DFT results

formula	symmetry	case	theory	result	measured
beta-NaFeO2-type ZnGeN₂	-	-	revM06	calculated width of the largest electronic gap close to E_F 5.332 eV; calculated energy gap between occupied and unoccupied states 5.332 eV	band gap 3.42 eV (powder)
LaRb₃Cl₆	R3̄, No. 148	substitutional selenium impurity at the chlorine site, 1-in-18 replacement	HISS	calculated width of the largest electronic gap close to E_F 2.560 eV; calculated energy gap between occupied and unoccupied states 2.389 eV; net spin magnetisation per cell 1 Bohr magnetons; max. atomic spin moment m_s 0.760 Bohr magnetons	-
PtTeCl2	P21/m	Se substituting for Cl (1-fold site), 1 in 16	HSE06 hybrid DFT	calculated width of the largest electronic gap close to E_F 1.279 eV; calculated energy gap between occupied and unoccupied states 0.000 eV; net spin magnetisation per cell 1 Bohr magnetons; max. atomic spin moment m_s 0.414 Bohr magnetons	-
Al₆InP₇	I4̄m2, No. 119	neutral vacant phosphorus site (site 3 of 4), calculated in a cell of 28 atoms	AM05	calculated width of the largest electronic gap close to E_F 0.836 eV; calculated energy gap between occupied and unoccupied states 0.000 eV	-
famatinite-type In₀.₂₅Ga₀.₇₅P	-	neutral antisite phosphorus on the gallium sublattice (site 1 of 2), calculated in a cell of 32 atoms	HSE06 hybrid DFT	calculated width of the largest electronic gap close to E_F 0.699 eV; calculated energy gap between occupied and unoccupied states 0.000 eV; net spin magnetisation per cell 0.000 Bohr magnetons; max. atomic spin moment m_s 0.000 Bohr magnetons	-
fergusonite YNbO4	C2/c	-	DFT-LDA	calculated width of the largest electronic gap close to E_F 3.606 eV; calculated energy gap between occupied and unoccupied states 3.606 eV	band gap 4.56 eV (monoclinic fergusonite, powder, 300 K, diffuse reflectance)
rutile GeO2	P42/mnm	-	HSE06 hybrid DFT	calculated width of the largest electronic gap close to E_F 3.777 eV; calculated energy gap between occupied and unoccupied states 3.777 eV	band gap 4.6 eV (rutile, single crystal, spectroscopic ellipsometry)
Al₂SrAs₂	R3̄m, No. 166	-	HSE06 hybrid DFT	calculated width of the largest electronic gap close to E_F 0.630 eV; calculated energy gap between occupied and unoccupied states 0.630 eV	-
InSiTe₃	P3̄1m, No. 162	substitutional magnesium impurity at the indium site, doped with 25% magnesium	HSE06+D3(BJ)	calculated width of the largest electronic gap close to E_F 0.978 eV; calculated energy gap between occupied and unoccupied states 0.000 eV	-
Ca₂Ba₂As₂O	I4/mmm, No. 139	substitutional sulfur impurity at the arsenic site, 1-in-10 replacement	DFT (PBEsol)	calculated width of the largest electronic gap close to E_F 0.425 eV; calculated energy gap between occupied and unoccupied states 0.000 eV	-
In₂CuLiS₄	I4̄, No. 82	-	MS1	calculated width of the largest electronic gap close to E_F 1.112 eV; calculated energy gap between occupied and unoccupied states 1.112 eV	-
ordered Hf₀.₇₅Zr₀.₂₅S₂	-	substitutional selenium impurity at the sulfur site (next to 2 Hf and 1 Zr) in a sheet, 1-in-24 replacement	TPSS	calculated width of the largest electronic gap close to E_F 1.258 eV; calculated energy gap between occupied and unoccupied states 1.258 eV	-